crystal & space group & case & measured & theory & remark & result \\
\hline
AgZr$_2$Hf & #123 & - & - & SCAN+rVV10 & doubtful & average v$_F$ 2.593 10⁵ m/s \\
AgCoF4 & Cmmm & (010) surface, 3.6 Å film & - & r²SCAN+rVV10 & not the ground state & highest spin magnetic moment among all atomic sites 3.166 μB \\
Ni3Pd2Ag3 & C2 & - & - & r2SCAN & - & near-Fermi-level density of states (DOS, window half-width ≈ 0.4 eV) 0.770 states/eV per atom; spin polarization P close to the Fermi level -61.08 %; highest spin magnetic moment among all atomic sites 0.752 μB \\
Ni$_3$Pd$_4$VGe$_4$ & #115 & Al$_{\mathrm{Ni}}$ (site 3 of 3), site fraction 1/12 & - & r2SCAN & - & lattice parameter along the a axis 3.622 Å; unit-cell parameter c 12.92 Å; mean dopant-site bond length (CN = 8) 2.537 Å; ΔV$_{atom}$/V$_{atom}$ 0.989 % \\
ScPt2Zn & I-4m2 & (100) surface, 7.6 Å film & - & LDA & - & near-Fermi-level density of states (DOS, window half-width ≈ 0.2 eV) 0.554 states/eV per atom \\
CuRh$_9$Ti$_2$ & #123 & V$_{\mathrm{Cu}}^{0}$, 48-atom supercell & - & PBEsol & - & near-Fermi-level density of states (DOS, window half-width ≈ 0.4 eV) 0.954 states/eV per atom \\
SiGeC$_3$ & #8 & - & - & MACE-MPA-0 (machine-learned potential) & - & bulk elastic modulus 175 GPa \\
Ca3Zn2Ge4 & C2/m & (010) surface, 6.3 Å film & - & HISS & - & work function φ 3.82 eV \\
Al$_2$CaO$_4$ & #11 & vanadium on the Ca site, site fraction 1/4 & - & r²SCAN+rVV10 & - & M$_{tot}$ per cell 3 μB; highest spin magnetic moment among all atomic sites 2.444 μB \\
(010) BaN$_3$Cl surface & #11 & slab thickness = 4.4 Å & - & r²SCAN+SOC & doubtful: it includes the strain energy of another functional's geometry & surface energy γ 0.30 J m⁻² \\
FeY$_2$C$_4$ & #72 & V$_{\mathrm{C}}^{0}$ (6-fold site), 28-atom supercell & - & PBEsol & - & near-Fermi-level density of states (DOS, window half-width ≈ 0.4 eV) 0.339 states/eV per atom \\
Co$_5$Fe$_2$Ge & #55 & - & - & HISS & - & net magnetization 1.90 μ_B/atom \\
MoO3 & P4/nmm & - & MoO3 (orthorhombic layered, Pnma): band gap 3.0 eV & HSE06 & - & calculated band gap 0.79 eV \\
ordered Sc$_{0.875}$In$_{0.125}$N & #123 & Y$_{\mathrm{Sc}}$ (site 1 of 4), with 3.57% yttrium & - & BEEF-vdW & - & calculated occupied-unoccupied gap 0.169 eV \\
CoPS & #31 & - & - & PBEsol & - & polycrystalline shear modulus in the Voigt-Reuss-Hill approximation 125.7 GPa; Young's modulus E in the Hill approximation 304.3 GPa; polycrystalline Poisson's ratio ν (Hill average) 0.210; polycrystalline longitudinal elastic wave velocity v$_l$ 8.136 km s⁻¹; speed of sound (shear waves, polycrystal) 4.928 km s⁻¹; elastic-constant Debye temperature T$_D$ 688.9 K \\
InPtMg & #107 & - & - & PBEsol & - & near-Fermi-level density of states (DOS, window half-width ≈ 0.2 eV) 0.297 states/eV per atom; average v$_F$ 8.671 10⁵ m/s; polycrystalline shear modulus in the Voigt-Reuss-Hill approximation 35.12 GPa; Young's modulus E in the Hill approximation 95.02 GPa; C11 124.1 GPa; C12 110.8 GPa \\
ordered inverse spinel TiMg$_2$O$_4$ & - & Mo$_{\mathrm{Ti}}$, site fraction 1/4 & - & HLE16 & - & M$_{tot}$ per cell 2.001 μB; highest spin magnetic moment among all atomic sites 1.905 μB \\
(11$\bar{2}$0) TlAgO$_2$ surface & #166 & slab thickness = 3.4 Å & - & HSE06 & doubtful: this k-mesh is coarse for a metal & electron affinity (EA) 4.41 eV \\
VScF$_6$ & #225 & Va$_{\mathrm{Sc}}^{0}$, 32-atom supercell & - & r²SCAN+rVV10 & doubtful: the run may have ended in a false, metastable or unconverged electronic or spin state & near-Fermi-level density of states (DOS, window half-width ≈ 0.4 eV) 0.197 states/eV per atom; spin polarization P close to the Fermi level 99.97 % \\
Pt4CuGa & C2/m & - & - & PET-MAD-S 1.6 (machine-learned potential) & without LO-TO splitting & highest optical phonon frequency at Γ 229 cm^-1 \\
BaCa2Mg & P4/mmm & (110) surface, 5.5 Å film & - & MS-PBEl & - & near-Fermi-level density of states (DOS, window half-width ≈ 0.2 eV) 1.308 states/eV per atom \\
(101) Cr$_2$W$_3$ surface & #123 & slab thickness = 11.9 Å & - & PET-OMat-S (machine-learned potential) & - & surface energy γ 3.40 J m⁻² \\
VTiO$_4$ & #51 & - & - & HSE06 & - & net magnetization 0.17 μ_B/atom \\
Cu2Sn3 & P63/mmc & - & - & LDA & - & mean atomic volume 19.8 Å³ per atom \\
Mo2GaC & - & (10-10) film, about 8 Å thick, with Sn for the outermost Ga & - & HSE06 & - & calculated band gap 0.00 eV \\
Cd2Zn2STe3 & Pm & neutral Te-on-Cd antisite (next to 1 S and 3 Te), 32-atom cell, from the pure elements & - & PBEsol & - & ΔE$_f$ 2.56 eV \\
(010) CuSr$_2$ surface & #62 & slab thickness = 6.4 Å & - & r2SCAN & - & surface energy γ 0.55 J m⁻² \\
TlNbOF4 & C2 & (100) surface, 4.6 Å film & - & HISS & - & calculated direct gap E$_g$,dir 6.715 eV \\
K2Sb2STe2Se & P1 & - & - & PET-OMat-S (machine-learned potential) & - & polycrystalline shear modulus in the Voigt-Reuss-Hill approximation 5.60 GPa; Young's modulus E in the Hill approximation 14.29 GPa; ω$_{max}$(Γ) of the simulation cell 317.5 cm^-1; mixing enthalpy with respect to P1 K$_2$Sb$_2$SSe$_3$ and P1 K$_2$Sb$_2$STe$_3$ 12.94 meV per atom; polycrystalline Poisson's ratio ν (Hill average) 0.276; polycrystalline longitudinal elastic wave velocity v$_l$ 2.200 km s⁻¹ \\
ordered VSnS$_{1.5}$Se$_{2.5}$ & - & Va$_{\mathrm{S}}^{0}$ (site 2 of 3) in a sheet, 36-atom supercell & - & PBEsol & - & M$_{tot}$ per cell 1.954 μB; highest spin magnetic moment among all atomic sites 0.644 μB \\
(0001) Ru$_2$Mo surface & #194 & slab thickness = 19.6 Å & - & PBEsol & - & work function φ 4.73 eV \\
Pd$_{14}$MnW & #123 & Mn$_{\mathrm{Pd}}^{0}$ (site 1 of 5), 32-atom supercell & - & PBEsol & - & near-Fermi-level density of states (DOS, window half-width ≈ 0.4 eV) 1.012 states/eV per atom; spin polarization P close to the Fermi level 5.20 %; M$_{tot}$ per cell 12.4 μB; highest spin magnetic moment among all atomic sites 3.931 μB \\